Computed values

Formula  Space group  Case  Functional  Remark  Result  experiment
ordered W₀.₅Mo₀.₅SSe  No. 156  -  DFT-LDA  -  calculated largest spacing between adjacent energy levels near the Fermi level 0.599 eV; calculated energy gap between occupied and unoccupied states 0.599 eV  W0.5Mo0.5SSe (alloy, P63/mmc): optical gap 1.74 eV (nanostructure, UV-Vis absorbance)
rutile-type SiO₂  -  -  HSE06@PBE  -  calculated largest spacing between adjacent energy levels near the Fermi level 7.845 eV; calculated energy gap between occupied and unoccupied states 7.845 eV  optical gap 8.75 eV (single crystal, 290 K, optical absorption threshold)
orthorhombic SiS₂  -  -  DFT-LDA  -  calculated largest spacing between adjacent energy levels near the Fermi level 2.532 eV; calculated energy gap between occupied and unoccupied states 2.532 eV  -
Ge₂N₂O  No. 36  neutral vacant germanium site, 30-atom cell  GGA-PBE  -  calculated largest spacing between adjacent energy levels near the Fermi level 1.477 eV; calculated energy gap between occupied and unoccupied states 0.322 eV  -
RbLaAu₄O₈  No. 82  -  GGA-PBEsol  -  calculated largest spacing between adjacent energy levels near the Fermi level 1.476 eV; calculated energy gap between occupied and unoccupied states 1.476 eV  -
LiCrAsBr  No. 156  neutral vacant chromium site, 36-atom cell  GGA-PBE  -  calculated largest spacing between adjacent energy levels near the Fermi level 0.201 eV; calculated energy gap between occupied and unoccupied states 0.201 eV  -
3C-SiC  F-43m  Ga substituting for Si, 1 in 16  r²SCAN  -  calculated largest spacing between adjacent energy levels near the Fermi level 1.715 eV; calculated energy gap between occupied and unoccupied states 0.000 eV  undoped SiC (β (cubic, 3C), F-43m): band gap 2.3 eV
BiSeI  No. 62  antimony at the bismuth position, 1 in 8  DFT-LDA  -  calculated largest spacing between adjacent energy levels near the Fermi level 1.388 eV; calculated energy gap between occupied and unoccupied states 1.388 eV  undoped BiSeI (Pnma): band gap 1.29 eV (powder, diffuse reflectance)
Ta₃VO₁₀  No. 81  -  GGA-PBEsol  -  calculated largest spacing between adjacent energy levels near the Fermi level 2.059 eV; calculated energy gap between occupied and unoccupied states 2.059 eV  -
ordered Mg₀.₅Zn₀.₅O  No. 156  neutral copper in an interstitial position, 36-atom cell  GGA-PBEsol  -  calculated largest spacing between adjacent energy levels near the Fermi level 1.226 eV; calculated energy gap between occupied and unoccupied states 0.000 eV  Mg0.5Zn0.5O (alloy): band gap 4.5 eV (film)
Ga₂AlP₂As  No. 156  germanium at the aluminum position, 1 in 4  LAK  -  calculated largest spacing between adjacent energy levels near the Fermi level 1.438 eV; calculated energy gap between occupied and unoccupied states 0.000 eV  -
ordered Cd₀.₅Hg₀.₅S₀.₅Se₀.₅  No. 25  -  HSE06+D4  -  calculated largest spacing between adjacent energy levels near the Fermi level 0.900 eV; calculated energy gap between occupied and unoccupied states 0.900 eV  -
ordered GaP₀.₂₅As₀.₇₅  No. 38  under -1.5% of biaxial strain in the (001) plane  SCAN  -  calculated largest spacing between adjacent energy levels near the Fermi level 1.209 eV; calculated energy gap between occupied and unoccupied states 1.209 eV  GaP0.25As0.75 (alloy, F-43m): band gap 1.72 eV (film, photoluminescence)
AlGa₅Se₃S₃  -  atomically thin sheet  DFT-LDA  -  calculated largest spacing between adjacent energy levels near the Fermi level 1.770 eV; calculated energy gap between occupied and unoccupied states 1.770 eV  -
half-Heusler HfNiSn  No. 216  -  r²SCAN  -  calculated largest spacing between adjacent energy levels near the Fermi level 0.474 eV; calculated energy gap between occupied and unoccupied states 0.474 eV  band gap 0.22 eV (half-Heusler, approximate, undoped)
FeSi-type RuSi  P213  -  HSE  -  calculated largest spacing between adjacent energy levels near the Fermi level 0.657 eV; calculated energy gap between occupied and unoccupied states 0.657 eV  band gap 0.31 eV (activated resistivity)
HfVO₄  No. 31  -  PBE+U  -  calculated largest spacing between adjacent energy levels near the Fermi level 1.656 eV; calculated energy gap between occupied and unoccupied states 1.656 eV  -
In₃Al₂GaN₆  No. 8  neutral antisite aluminum on the indium sublattice (site 1 of 2), 36-atom cell  PBE+D4  -  calculated largest spacing between adjacent energy levels near the Fermi level 0.893 eV; calculated energy gap between occupied and unoccupied states 0.893 eV  -
BaZnAsF  P4/nmm  Te substituting for As, 25% Te  r²SCAN  -  calculated largest spacing between adjacent energy levels near the Fermi level 0.329 eV; calculated energy gap between occupied and unoccupied states 0.000 eV  -
ordered Cs₀.₅K₀.₅Ag₂Cl₂I₀.₅Br₀.₅  No. 6  -  PBE+D3(BJ)  -  calculated largest spacing between adjacent energy levels near the Fermi level 2.195 eV; calculated energy gap between occupied and unoccupied states 2.195 eV  -
cubic BaZrO3  Pm-3m  -  vdW-DF2  -  calculated largest spacing between adjacent energy levels near the Fermi level 3.242 eV; calculated energy gap between occupied and unoccupied states 3.242 eV  band gap 4.8 eV (cubic perovskite, powder, UV-visible spectroscopy)
ordered Hg₀.₂₅Cd₀.₇₅S₀.₇₅Se₀.₂₅  No. 156  -  HSE  -  calculated largest spacing between adjacent energy levels near the Fermi level 1.310 eV; calculated energy gap between occupied and unoccupied states 1.310 eV  -
hexagonal perovskite CsMgCl₃  -  neutral copper in an interstitial position, 30-atom cell  r²SCAN  -  calculated largest spacing between adjacent energy levels near the Fermi level 2.155 eV; calculated energy gap between occupied and unoccupied states 0.489 eV  undoped CsMgCl3 (P63/mmc): band gap 8.5 eV
Al5P4As  R3m  neutral Al vacancy (site 3 of 5), 70-atom cell  PBE+D3(BJ)  doubtful: the moment doesn't fit the electron count, so bands are partly filled on this k-mesh  calculated largest spacing between adjacent energy levels near the Fermi level 1.097 eV; calculated energy gap between occupied and unoccupied states 0.049 eV  -
Pb2ZrTiO6  P4mm  -  HSE  -  calculated largest spacing between adjacent energy levels near the Fermi level 3.063 eV; calculated energy gap between occupied and unoccupied states 3.063 eV  -
TiO2  I4/mmm  -  GFN1-xTB (tight binding)  -  calculated largest spacing between adjacent energy levels near the Fermi level 1.858 eV; calculated energy gap between occupied and unoccupied states 1.858 eV  TiO2 (phase not stated): band gap 3.2 eV (pure)
Cs₂PtI₆  No. 225  neutral vacant cesium site, 36-atom cell  PBE0  -  calculated largest spacing between adjacent energy levels near the Fermi level 0.997 eV; calculated energy gap between occupied and unoccupied states 0.426 eV; net spin magnetic moment per cell 1 Bohr magnetons; largest atomic spin magnetic moment 0.035 Bohr magnetons  undoped Cs2PtI6 (Fm-3m): optical gap 1.3 eV (powder, UV-vis-NIR with integrating sphere)
La₂Ti₂O₇  No. 36  -  r²SCAN+D3(BJ)-ATM  -  calculated largest spacing between adjacent energy levels near the Fermi level 3.280 eV; calculated energy gap between occupied and unoccupied states 3.280 eV  La2Ti2O7 (P21): optical gap 4.0 eV
CsCl-type KBr  -  selenium at the bromine position, 1 in 16  r²SCAN  -  calculated largest spacing between adjacent energy levels near the Fermi level 3.843 eV; calculated energy gap between occupied and unoccupied states 0.000 eV  undoped KBr (Fm-3m): band gap 7.6 eV
ordered MgSn₀.₅Ge₀.₅O₃  No. 146  -  HSE06@PBE  -  calculated largest spacing between adjacent energy levels near the Fermi level 4.172 eV; calculated energy gap between occupied and unoccupied states 4.172 eV  -
MoTe₂  -  tungsten at the molybdenum position in a sheet, 1 in 12  HSE  -  calculated largest spacing between adjacent energy levels near the Fermi level 1.713 eV; calculated energy gap between occupied and unoccupied states 1.713 eV  -
MgSnN₂  No. 160  carbon at the nitrogen position (next to 3 Mg and 1 Sn), 1 in 14  mBJ  -  calculated largest spacing between adjacent energy levels near the Fermi level 0.706 eV; calculated energy gap between occupied and unoccupied states 0.000 eV  undoped MgSnN2 (alloy, Fm-3m): band gap 2.3 eV